CoSn$_{2}$ (I4/mcm, no. 140), substitutional Ti impurity at the Co site, substitution level 1/8; DFT-HSE06; near-Fermi-level density of states (DOS, window half-width ≈ 0.4 eV): 0.385 states/eV per atom
Sr$_{2}$Ir$_{2}$GaGe (P4mm, no. 99), substitutional In impurity at the Ge site, substitution level 1/4; DFT (LDA); near-Fermi-level density of states (DOS, window half-width ≈ 0.4 eV): 0.450 states/eV per atom
C15 NbCr$_{2}$ (Fd$\bar{3}$m, no. 227); OFR2; near-Fermi-level density of states (DOS, window half-width ≈ 0.4 eV): 1.086 states/eV per atom
MgV$_{2}$O$_{4}$ (I4$_{1}$/amd, no. 141); WC; near-Fermi-level density of states (DOS, window half-width ≈ 0.4 eV): 0.641 states/eV per atom; largest local magnetic moment (spin contribution): 1.444 Bohr magnetons [experiment: ordered moment = 0.7 μB (for V, neutron diffraction)]
ordered Ta$_{0.5}$Nb$_{0.5}$P (Pm, no. 6); mTASK; near-Fermi-level density of states (DOS, window half-width ≈ 0.4 eV): 0.423 states/eV per atom
FeN$_{4}$ (P$\bar{1}$, no. 2); DFT-r2SCAN; near-Fermi-level density of states (DOS, window half-width ≈ 0.4 eV): 0.231 states/eV per atom; largest local magnetic moment (spin contribution): 0.002 Bohr magnetons
Zr2TiSe3Te3 (Cm); DFT (LDA); near-Fermi-level density of states (DOS, window half-width ≈ 0.4 eV): 0.328 states/eV per atom
In$_{6}$Al$_{2}$N$_{5}$P$_{3}$ (P1, no. 1), substitutional Co impurity at the Al site (next to 1 N), substitution level 1/4; DFT-HSE06 (remark: doubtful: the average over energy may be far from the value at the Fermi level itself, and can even change the other way); near-Fermi-level density of states (DOS, window half-width ≈ 0.4 eV): 0.022 states/eV per atom
TiIr$_{4}$Zn$_{2}$Ga (P4/mmm, no. 123); DFT-r2SCAN; near-Fermi-level density of states (DOS, window half-width ≈ 0.4 eV): 0.191 states/eV per atom
La$_{4}$RuAu$_{3}$ (Pmm2, no. 25); DFT-PBEsol; near-Fermi-level density of states (DOS, window half-width ≈ 0.4 eV): 0.737 states/eV per atom; shear modulus (VRH average): 20.91 GPa; polycrystalline Young's modulus (Hill): 57.39 GPa; Γ-point frequency of the computational cell's topmost phonon branch: 141.2 cm^-1; Voigt-Reuss-Hill Poisson ratio ν$_{VRH}$: 0.373; polycrystalline longitudinal elastic wave velocity v$_{l}$: 3.188 km s⁻¹
La2Cu2O5 (Pbam), Mo substituting for La, 1 in 8; HISS; near-Fermi-level density of states (DOS, window half-width ≈ 0.4 eV): 0.159 states/eV per atom
Ti2Ta5Nb (I4/mmm), neutral Ta vacancy (next to 8 Ta), 32-atom cell; DFT-r2SCAN; near-Fermi-level density of states (DOS, window half-width ≈ 0.4 eV): 1.357 states/eV per atom
Ti$_{8}$CN$_{4}$ (P$\bar{4}$m2, no. 115), substitutional Sn impurity at the Ti site (site 1 of 4), substitution level 1/16; DFT-HSE06; near-Fermi-level density of states (DOS, window half-width ≈ 0.4 eV): 0.384 states/eV per atom
TaNi$_{6}$Cu$_{5}$ (P2/m, no. 10), neutral vacant Cu site (next to 3 Cu, 8 Ni and 1 Ta), calculated in a cell of 24 atoms; DFT-r2SCAN; near-Fermi-level density of states (DOS, window half-width ≈ 0.4 eV): 0.708 states/eV per atom
D019 Fe$_{3}$Ga; HSE12; near-Fermi-level density of states (DOS, window half-width ≈ 0.4 eV): 0.330 states/eV per atom; spin polarisation near the Fermi level: -29.03 %; largest local magnetic moment (spin contribution): 3.178 Bohr magnetons [experiment: Fe3Ga (Fm-3m): ordered moment = 1.7 μB (for Fe)]
Zr$_{3}$Ti$_{2}$Ir$_{3}$ (P6$_{3}$/mcm, no. 193); DFT (LDA); near-Fermi-level density of states (DOS, window half-width ≈ 0.4 eV): 1.000 states/eV per atom